DFT results

Compound, Space group, System, expt., Theory, Remark, Result
Fe₃Ni₅Zn₂, P4/mmm, sheared by +4.5% between the [100] and [001] axes, -, PBE, -, computed band-gap energy 0.00 eV
Ge₂NiPt₂, Amm2, -, -, PBEsol, -, volume per atom 15.2 Å³/atom
TiSiC2, P3m1, -, -, r2SCAN, -, volume per atom 11.4 Å³/atom
GaInN2, P-4m2, -, "In0.5Ga0.5N (alloy, wurtzite, P63mc): band gap 1.75 eV (film, 295 K, optical absorption)", PBEsol, -, computed band-gap energy 0.29 eV
Ta2Nb2V2C5N, Pm, "+2% biaxial strain in the (001) plane, other dimensions held", -, PBEsol, -, mean nearest-neighbour distance 2.103 Å; d_min(Nb–first shell) 2.169 Å; maximum first-shell Nb–neighbour separation r_max 2.202 Å
VW, I41/amd, -, -, r2SCAN, doubtful, density of states within about 0.4 eV of the Fermi energy 0.842 states/eV per atom
γ′-Fe₃NPd, -, at the lattice parameters of Fe₃NiN, -, PBE, -, "density of states within about 0.2 eV of the Fermi energy 0.872 states/eV per atom; spin polarisation of the electronic states near the Fermi level -55.03 %; largest on-site spin moment 2.482 μ_B; polarization-averaged intraband plasma energy 4.187 eV; product of resistivity and electron mean free path, averaged over directions 9.910 10⁻¹⁶ Ω m²"
Pt₅Se₄, P2₁/c, under biaxial strain of -4.5% in the (001) plane, unstrained Pt5Se4 (P21/c): volume 18.35 Å³/atom (diffraction), r2SCAN, -, volume per atom 17.9 Å³/atom
GaSe, -, atomically thin sheet, -, PET-OMat-S+D3(BJ) (machine-learned potential), without LO-TO splitting, top zone-centre optical mode 302 cm⁻¹
Al₅As₂P₃, R3m, -1% uniaxial strain parallel to [0001], -, MACE-MPA-0 (machine-learned potential), -, volume per atom 21.6 Å³/atom
Rb2Ba3Sr3, R3m, -, -, SevenNet-0 (machine-learned potential), without LO-TO splitting, top zone-centre optical mode 106 cm⁻¹
GeS, -, sheet, -, LDA, -, conduction band minimum below the vacuum level 3.51 eV
rutile FeF2, P42/mnm, on the lattice of CoF2, "unstrained FeF2 (rutile, P42/mnm): ordered moment 3.93 μB (single crystal, for Fe, high-energy nonresonant magnetic x-ray diffraction)", PBE, -, largest on-site spin moment 3.582 μ_B
zinc blende NTa, -, -, -, LDA, doubtful; without LO-TO splitting, top zone-centre optical mode 446 cm⁻¹
L12 AuPd₃, -, -, -, PBE, -, density of states within about 0.2 eV of the Fermi energy 1.290 states/eV per atom; avg. Fermi velocity v_F 2.844 10⁵ m/s; Hill shear modulus 46.57 GPa; polycrystalline Young's modulus (Hill) 127.5 GPa; elastic stiffness coefficient c11 196.7 GPa; elastic stiffness coefficient c12 144.3 GPa
Ge₂IrPt₃Si₂, Pm, under biaxial strain of +3% in the (010) plane, -, SCAN, -, density of states within about 0.2 eV of the Fermi energy 0.239 states/eV per atom
L10 TiGa, P4/mmm, +2.4% biaxial strain in the (001) plane, -, SevenNet-0 (machine-learned potential), -, total energy per atom referenced to zero strain 5.436 meV/atom; mean in-plane stress σ_∥ (positive = tensile) 2.013 GPa
BiO₃Sc, R3c, -, -, SCAN, -, computed minimum vertical band gap 3.433 eV
EuGe2-type CaSi₂, P3̄m1, -, volume 22.25 Å³/atom (diffraction), WC, -, volume per atom 21.1 Å³/atom
KLuS₂, R3̄m, -, "volume 24.61 Å³/atom (301 K, diffraction)", PBE, -, volume per atom 25.2 Å³/atom
Ni9Pt2Co, P4/mmm, -, -, PBE, -, density of states within about 0.4 eV of the Fermi energy 1.474 states/eV per atom; spin polarisation of the electronic states near the Fermi level -60.75 %; largest on-site spin moment 1.833 μ_B
Ba2FeNbO6, P4/mmm, +2.4% shear strain between [100] and [001], -, PBE, -, net spin moment 0.42 μB/atom
Cs₂I₆PbSn, P4/m, -, -, PBEsol+D3(BJ), doubtful: it includes the strain energy of another functional's geometry, formation energy per atom -1.31 eV/atom
Ge₃Ni₃PtSi, Pm, under biaxial strain of -2% in the (001) plane, -, PBEsol, -, maximum first-shell Si–neighbour separation r_max 2.425 Å; out-of-plane strain normal to (001) 2.255 %